DFT results

- ZnPb₃STe₂Se (Pm, monoclinic), uniaxial strain ∥ [001]: +1.2%: HSE06 V/N 32 Å^3/atom
- Be₃Mg₂S₄Se (Imm2, orthorhombic): PET-MAD-S 1.6 (machine-learned potential) lowest ω_opt(Γ) (< 0 if imaginary) 68.53 cm-1
- CoSc2 (I4/mcm): r2SCAN V/N 18 Å^3/atom [measured: volume 19.04 Å³/atom (diffraction)]
- Sr₂CN₂I₂ (C2/m, monoclinic): r2SCAN ⟨d⟩ from the Sr site to its 3 NNs 2.634 Å
- TaYN₂O (Fmm2, orthorhombic): PBEsol V/N 12 Å^3/atom
- Al₃Ga₂InAs₆ (P3m1, trigonal), (0001) plane strained biaxially by +4.5%: HSE06 out-of-plane strain ε⊥ for the (0001) orientation -1.723 %
- PtY₂N₂ (I4/mmm, tetragonal): PBEsol (remark: doubtful) electrical resistivity at 300 K 34 micro-ohm cm
- RhNaCl₆ (R3̄, rhombohedral): SevenNet-0 (machine-learned potential) (remark: doubtful: it relaxed to a cell whose proportions differ from the given one's by over 8%; without LO-TO splitting) top zone-centre optical mode 324 cm-1
- CuBaSeF (P4/nmm, tetragonal): DD-RSH-CAM calculated direct band gap 3.338 eV [measured: band gap 3.0 eV (optical measurement)]
- Ga₂CdS₃Se (P1, triclinic): LDA calculated direct band gap 1.934 eV
- CF₄ phase II, at a pressure of 4 GPa: HSE06+D3 calculated energy band gap 12.6 eV
- Si2SSe3 (C2): r2SCAN+D3(BJ)-ATM V/N 25 Å^3/atom
- BaPt2Au4 (I4/mmm): PBEsol single-crystal elastic constant C33 235.9 GPa, single-crystal elastic constant C44 34.39 GPa, Poisson's ratio (Voigt–Reuss–Hill average) 0.372, polycrystalline longitudinal sound velocity 3.438 km s⁻¹, polycrystalline transverse sound velocity 1.550 km s⁻¹, elastic Debye temperature θD 194.3 K
- Au₃CuI₄ (P4̄3m, cubic): PBEsol Voigt–Reuss–Hill shear modulus 8.34 GPa, isotropic Young's modulus in the Voigt–Reuss–Hill (VRH) scheme 23.62 GPa, frequency of the highest optical mode at Γ in the computed cell 141.4 cm-1, energy relative to the composition-weighted average of CuI and AuI in their F4̄3m forms 4.833 meV atom⁻¹, Poisson's ratio (Voigt–Reuss–Hill average) 0.415, polycrystalline longitudinal sound velocity 2.712 km s⁻¹
- As₂O₃ (P31c, trigonal), at a pressure of 7.5 GPa: r2SCAN calculated direct band gap 2.828 eV [measured: As2O3 (monoclinic, P21/c) at ambient pressure: band gap 4.0 eV]
- AgCu₃Ba₂O₄ (C2/m, monoclinic), uniaxial strain ∥ [010]: -1%: HSE06 calculated direct band gap 2.924 eV